tetragonal Cs₂CaSnBr₆ (P4/mmm, no. 123), P = 1 GPa
functional: HSE06@PBE
calculated band gap: 1.58 eV

hexagonal TaTi₂N₃ (P6̄m2, no. 187)
functional: DFT-r2SCAN
calculated band gap: 0.00 eV

monoclinic RuNiSi₂ (P2₁, no. 4), (001) in-plane biaxial strain of -2%
functional: DFT-PBEsol
volume: 11.7 Å³ per atom

Sb2OS2, sheet, +4.8% uniaxial strain in its plane, at right angles to a shortest lattice vector
functional: PBEsol+D3
electron affinity: 3.41 eV

cubic perovskite cesium lead bromide, -1.6% uniaxial strain parallel to [111]
functional: SevenNet-l3i5 (machine-learned potential)
volume: 43.3 Å³ per atom
measured: unstrained CsPbBr3 (Pm-3m): volume = 40.45 Å³/atom (diffraction)

NdFe3B4 (Pm)
functional: MACE-MPA-0 (machine-learned potential)
remark: without LO-TO splitting
highest zone-center phonon: 702 cm⁻¹

nitinol austenite
functional: DFT-PBE
density: 6.502 g/cm³
mean distance to the nearest neighbour: 2.605 Å
lattice constant a: 3.008 Å
mean distance from the Ni site to its 8 nearest neighbours: 2.605 Å
measured: density = 6.45 g/cm³ (high-temperature phase, Nitinol, near-equiatomic), a = 3.01 Å (CsCl type)

hexagonal dinickel silicide, P = 10 GPa
functional: vdW-DF-cx
density of states within about 0.2 eV of the Fermi level: 0.550 states/eV per atom

TiGeO4 (Cmmm), +2% biaxial strain in the (100) plane, other dimensions held
functional: rigid-ion Morse (force field)
energy relative to the unstrained cell: 14.49 meV/atom
mean in-plane stress, positive in tension: 11.12 GPa

TaTi2Al6 (C222)
functional: AM05
density of states within about 0.2 eV of the Fermi level: 1.082 states/eV per atom

Pt5Se4 (P21/c)
functional: GFN1-xTB (tight binding)
volume: 19.6 Å³ per atom
measured: volume = 18.35 Å³/atom (diffraction)

hexagonal Mg₁₀ZnPb (P6̄2m, no. 189), (0001) in-plane biaxial strain of +1.5%
functional: SevenNet-0 (machine-learned potential)
volume: 22.9 Å³ per atom